* titania(B) (C2/m), shear strain of +1.5% between the [001] and [010] directions: HISS computed band gap 5.14 eV [expt.: TiO2 (TiO2 (B), C2/m): band gap 3.0 eV (n-type)]
* trigonal CuHfN2 (P3m1): LDA+SOC computed band gap 0.00 eV
* trigonal TlAlPAs (P3m1), lattice parameters set to InAlPAs values: r2SCAN computed band gap 0.31 eV
* tetragonal cadmium indium sulfide (I4/m): HSE06 computed band gap 2.43 eV [expt.: CdIn2S4 (thiospinel, Fd-3m): band gap 2.3 eV (powder, UV-vis/NIR diffuse reflectance)]
* rhombohedral Na4BaSb2 (R-3m): B3PW91 computed band gap 1.67 eV
* rhombohedral ordered Mg0.5Cd0.5O (R3m), under an applied pressure of 4 GPa: PBEsol0 computed band gap 2.82 eV
* monoclinic K2GeBr4 (C2/m), +1% biaxial strain in (001), no Poisson relaxation: r2SCAN computed band gap 2.59 eV
* orthorhombic HgZnSTe (I212121), uniaxially strained by +1.5% along [001], zero transverse strain: HSE06 computed band gap 1.12 eV
* tetragonal RbNaMg2As2 (P4mm): HSE06 computed band gap 1.45 eV
* monoclinic Al3In3SbAs5 (Cm): HSE06 computed band gap 0.70 eV
* monoclinic MgZn3S2Te2 (C2): evGW0@r2SCAN computed band gap 3.07 eV
* rhombohedral SrCaPt3Zn (R3m), under an applied pressure of 20 GPa: HSE06 computed band gap 0.00 eV
* In2AlGaTe4 (I-42m): GW (G0W0 from HSE06) computed band gap 0.53 eV
* ScGaF6 (Fm-3m): GW (G0W0 from HSE06) computed band gap 11.59 eV
* hexagonal LaFBr2 (P63/mmc), uniaxially strained by -0.75% along [11-20]: HSE06+D3 computed band gap 5.11 eV
* rhombohedral bismuth trioxide (R3m): LDA computed band gap 2.16 eV [expt.: Bi2O3 (α): band gap 2.85 eV (indirect)]
* tetragonal AgMnSe2 (I-42d): PBEsol+DMFT (remark: not the ground state) computed band gap 0.00 eV
* tetragonal Ti2Co (I4/mmm): HISS computed band gap 0.00 eV [expt.: Ti2Co (Fd-3m): band gap 0 eV (a metal, no gap)]
* CaTi2S5 (C2): vdW-DF3-opt1 (remark: doubtful: the gap is so narrow that the bands may be crossed or inverted) computed band gap 0.12 eV
* cubic AuRhCuZn (F-43m): HSE06 computed band gap 0.00 eV
* wurtzite magnesium selenide, +2% biaxial strain in (0001), no Poisson relaxation: GW (G0W0 from r2SCAN) computed band gap 4.22 eV [expt.: unstrained MgSe (zinc blende, F-43m): band gap 4.05 eV (300 K)]
* trigonal Pt3Au2Cu (P-3m1), uniaxially strained by -0.5% along [1-100]: PBEsol computed band gap 0.00 eV
* orthorhombic Sn2F3Cl (Cmcm): r2SCAN computed band gap 3.27 eV
* orthorhombic lead(IV) sulfide (Pnnm), lattice parameters set to PbSe2 values: PBEsol computed band gap 0.79 eV
* trigonal CuYSe2 (P3m1): HISS+SOC computed band gap 1.71 eV
* Pd2Au2Zn (I4/mmm): HSE06 computed band gap 0.00 eV
* hexagonal Hf4AsSnN2 (P-6m2): HISS computed band gap 0.00 eV
* cubic silicon nitride, uniaxially strained by +4.5% along [111], zero transverse strain: HSE06 computed band gap 4.30 eV [expt.: unstrained Si3N4 (γ, spinel, Fd-3m): band gap 5.05 eV (direct)]
* tetragonal Ti4Cu3Hg (I4/mmm): HSE06 computed band gap 0.00 eV
* tetragonal SrFeCoSi2 (I-4m2): rSCAN computed band gap 0.00 eV
* rhombohedral IGZO (R3m), (0001) in-plane biaxial strain of -1%: HSE06 computed band gap 2.97 eV [expt.: unstrained InGaZnO4 (R-3m): band gap 3.5 eV (single crystal)]
* tetragonal RbCdCl2Br (P4/mmm): HLE17 computed band gap 2.44 eV